Simulation summary

barium vanadium manganese phosphide (BaVMnP2) (space group I-4m2) was studied in DFT-r2SCAN (remark: doubtful), where its Poisson's ratio (Hill average) equals 0.255, its longitudinal speed of sound in a polycrystal equals 4.931 km/s, its transverse speed of sound in a polycrystal equals 2.829 km/s and its elastic Debye temperature equals 341.4 K. BaFeMnP2 (space group I-4m2) was studied in DFT-PBEsol, where its Poisson's ratio (Hill average) equals 0.282, its longitudinal speed of sound in a polycrystal equals 5.128 km/s, its transverse speed of sound in a polycrystal equals 2.824 km/s and its elastic Debye temperature equals 361.3 K. Within DFT-r2SCAN, germanium-I (remark: doubtful) is found to have a Poisson's ratio (Hill average) of 0.196. Measurements on it find a Poisson's ratio of 0.207 (isotropic average of measured elastic constants). antifluorite potassium oxide (space group Fm-3m) was studied in DFT-HSE06, where its Poisson's ratio (Hill average) equals 0.302, its longitudinal speed of sound in a polycrystal equals 4.573 km/s, its transverse speed of sound in a polycrystal equals 2.435 km/s and its elastic Debye temperature equals 289.9 K.